Computed values

Measurements on La2O3 (P-3m1) find a highest zone-centre phonon of 408 cm⁻¹ (single crystal, Raman spectroscopy).
Q: What does DFT-PBEsol give for hexagonal La2O3 (P-3m1) (remark: without LO-TO splitting)?
A: The highest zone-center phonon frequency is 439 cm⁻¹.

Task: estimate the DFT-r2SCAN result for Hg2Cs (Imma) (remark: without LO-TO splitting).
Answer: highest zone-center phonon frequency 66 cm⁻¹

Task: estimate the optB88-vdW result for stannite ZnCu2SiTe4 (remark: without LO-TO splitting).
Answer: highest zone-center phonon frequency 321 cm⁻¹

Q: What does DFT-r2SCAN give for Hf3C2 (P-3m1) (cell parameters taken from Sc3C2) (remark: without LO-TO splitting)?
A: The highest zone-center phonon frequency is 538 cm⁻¹.

Q: What does MACE-MPA-0 (machine-learned potential) give for Ba2VO4 (I4/mmm) (+2% biaxial strain in the (100) plane) (remark: without LO-TO splitting)?
A: The highest zone-center phonon frequency is 432 cm⁻¹.

Q: What does DFT-r2SCAN give for HfPdGa2 (P4/mmm) (remark: without LO-TO splitting)?
A: The highest zone-center phonon frequency is 216 cm⁻¹.

Experimentally, SnInCuS4 (alloy, Fd-3m) has a highest zone-centre phonon of 353 cm⁻¹ (Raman).
Q: What does optB88-vdW give for SnInCuS4 (I-4) (remark: without LO-TO splitting)?
A: The highest zone-center phonon frequency is 310 cm⁻¹.

Task: estimate the DFT-PBEsol result for Ba4Hg (I4/m) (on the lattice of Ba4Zn) (remark: without LO-TO splitting).
Answer: highest zone-center phonon frequency 88 cm⁻¹

Q: What does DFT-r2SCAN give for CF-type Al2CaO4 (remark: without LO-TO splitting)?
A: The highest zone-center phonon frequency is 795 cm⁻¹.

Task: estimate the DFT-r2SCAN result for Cs3Br2I (P-3m1) (remark: without LO-TO splitting).
Answer: highest zone-center phonon frequency 90 cm⁻¹

In the lab, InSb (F-43m) shows a highest zone-centre phonon of 179.5 cm⁻¹ (300 K, THz-TDS and far-FTIR reflectivity).
Q: What does DFT-PBEsol give for wurtzite InSb (P63mc) (remark: without LO-TO splitting)?
A: The highest zone-center phonon frequency is 175 cm⁻¹.

Q: What does DFT-HSE06 give for AcCsSeTe (R3m) (uniaxial strain ∥ [0001]: -2.4%, transverse dimensions constant) (remark: without LO-TO splitting)?
A: The highest zone-center phonon frequency is 131 cm⁻¹.

Q: What does DFT-HSE06 give for Ca2GaNbO6 (I4/m) (remark: without LO-TO splitting)?
A: The highest zone-center phonon frequency is 861 cm⁻¹.

Q: What does r²SCAN+D4 give for antifluorite Mg2C (+3% (001) biaxial strain, out-of-plane dimension fixed) (remark: without LO-TO splitting)?
A: The highest zone-center phonon frequency is 389 cm⁻¹.

Task: estimate the r²SCAN+D3(BJ) result for Ti3Sn2S5Se5 (P3m1) (remark: without LO-TO splitting).
Answer: highest zone-center phonon frequency 357 cm⁻¹

Q: What does PET-OMat-S (machine-learned potential) give for Al2Cr3Ti (P4/mmm) (remark: without LO-TO splitting)?
A: The highest zone-center phonon frequency is 307 cm⁻¹.

Q: What does DFT-PBEsol give for Ga7P3Bi2Sb2 (R3m) (remark: without LO-TO splitting)?
A: The highest zone-center phonon frequency is 345 cm⁻¹.

Q: What does HSE12 give for InBa5 (P4/mmm) (+2.4% (100) biaxial strain) (remark: without LO-TO splitting)?
A: The highest zone-center phonon frequency is 76 cm⁻¹.

Task: estimate the DFT-r2SCAN result for CsCl-type CdLa (Pm-3m) (remark: without LO-TO splitting).
Answer: highest zone-center phonon frequency 98 cm⁻¹

As measured, Zn2TiO4 (alloy, Fd-3m) has a highest zone-centre phonon of 721 cm⁻¹ (295 K, polarized Raman).
Q: What does DFT-HSE06 give for Zn2TiO4 (Imma) (remark: without LO-TO splitting)?
A: The highest zone-center phonon frequency is 702 cm⁻¹.

Q: What does SevenNet-l3i5 (machine-learned potential) give for Sc2SbBi (P63/mmc) (+1% biaxial strain in the (0001) plane) (remark: without LO-TO splitting)?
A: The highest zone-center phonon frequency is 201 cm⁻¹.

Task: estimate the r²SCAN+D3(BJ) result for XeF2 (I4/mmm) (at 4 GPa) (remark: without LO-TO splitting).
Answer: highest zone-center phonon frequency 501 cm⁻¹

Task: estimate the DFT-HSE06 result for Li3Sb (Fm-3m) (+3.6% shear strain between [110] and [001]) (remark: without LO-TO splitting).
Answer: highest zone-center phonon frequency 365 cm⁻¹

Q: What does MACE-MPA-0 (machine-learned potential) give for BaAgSn (P63/mmc) (remark: without LO-TO splitting)?
A: The highest zone-center phonon frequency is 121 cm⁻¹.

Q: What does DFT-HSE06 give for GaIr2Zn (Fm-3m) (cell parameters taken from ZnCo2Ga) (remark: without LO-TO splitting)?
A: The highest zone-center phonon frequency is 307 cm⁻¹.

Q: What does DFT-HSE06 give for InNb5 (P4/mmm) (+2.4% (001) biaxial strain) (remark: without LO-TO splitting)?
A: The highest zone-center phonon frequency is 225 cm⁻¹.

Q: What does DFT-PBEsol give for YBaB2O6 (R-3) (remark: without LO-TO splitting)?
A: The highest zone-center phonon frequency is 1234 cm⁻¹.

As measured, TiNiSn (F-43m) has a highest zone-centre phonon of 255 cm⁻¹ (Raman spectroscopy).
Task: estimate the PET-OMAD-S (machine-learned potential) result for half-Heusler TiNiSn (F-43m) (remark: without LO-TO splitting).
Answer: highest zone-center phonon frequency 252 cm⁻¹

Task: estimate the DFT-PBEsol result for La4Se5S (Pm) (remark: without LO-TO splitting).
Answer: highest zone-center phonon frequency 280 cm⁻¹

Task: estimate the DFT-HSE06 result for CoFe2 (I4/mmm) (8 GPa) (remark: without LO-TO splitting).
Answer: highest zone-center phonon frequency 339 cm⁻¹

Task: estimate the PET-OMAD-S (machine-learned potential) result for Ru2WV3 (P4/mmm) (remark: without LO-TO splitting).
Answer: highest zone-center phonon frequency 304 cm⁻¹

Q: What does DFT-PBEsol give for SnInCu10 (C2/m) (-2.4% (010) biaxial strain, out-of-plane dimension fixed) (remark: without LO-TO splitting)?
A: The highest zone-center phonon frequency is 269 cm⁻¹.